DFT results

Compound, Space group, System, experiment, Theory, Volume [Å³/atom]
HfNbCN, "R3m, No. 160", uniaxial [1-100] strain of -3%, -, DFT-LDA, 10.9
GaAl3Sb4, "Pmm2, No. 25", -, -, GGA-PBEsol, 27.8
Ba3Ga3Si2TaO14, "P321, No. 150", -, "volume 14.17 Å³/atom (298 K, diffraction)", GGA-PBEsol, 14.1
tin carbide (SnC), "R3m, No. 160", -, -, MACE-MPA-0 (machine-learned potential), 16.2
CsCl-type TiFe, -, -, volume 13.18 Å³/atom (diffraction), GGA-PBEsol, 12.4
HfGe2TiO8, "Pmm2, No. 25", -, -, PBE+D3(BJ), 11.2
lonsdaleite (C), P63/mmc, -3% biaxial strain in the (10-10) plane, unstrained C (P63/mmc): volume 5.56 Å³/atom (diffraction), PET-OMat-S (machine-learned potential), 5.4
Ga4P3N, P-43m, -, -, SevenNet-l3i5 (machine-learned potential), 18.1
Ga5AlAs6, P3m1, -, -, GFN1-xTB (tight binding), 23.6
ScAlN2, "P3m1, No. 156", at 8 GPa, -, SevenNet-0 (machine-learned potential), 12.0
YGaAl2N4, "Pmm2, No. 25", -, -, PET-MAD-S 1.6+D3(BJ) (machine-learned potential), 10.3
Mg2SO, P4/mmm, -, -, GGA-PBEsol, 13.8
WMo6, Fmmm, -, -, PET-MAD-S 1.6 (machine-learned potential), 15.8
FeAl2, "Pmmm, No. 47", -, -, GGA-PBE, 15.4
Ce2ScLuO6, "P3m1, No. 156", -, -, SevenNet-l3i5 (machine-learned potential), 14.0
wurtzite gallium antimonide, "P63mc, No. 186", -, -, PBE+D3(BJ), 28.8
Fe4CoNi3, P4mm, +2.4% biaxial strain in the (100) plane, -, GGA-PBEsol, 11.1
KScNb2O6, P4/mmm, at 10 GPa, -, MACE-MPA-0 (machine-learned potential), 12.4
Na3SbTe4, "Pm-3m, No. 221", -, -, GGA-PBEsol, 29.6
TaMoCo6, "P-6m2, No. 187", -, -, GGA-PBEsol, 11.3
TiSnSi2O8, Immm, -, -, GGA-PBE, 9.8
Sc2MnNi20C6, "Fm-3m, No. 225", -, -, GGA-PBE, 9.9
matlockite-type SrFCl, -, -, volume 19.74 Å³/atom (diffraction), PW91, 20.2
rhombohedral germanium telluride, -, uniaxial [11-20] strain of +0.5%, unstrained GeTe (Fm-3m): volume 26.81 Å³/atom (diffraction), GGA-PBEsol, 26.2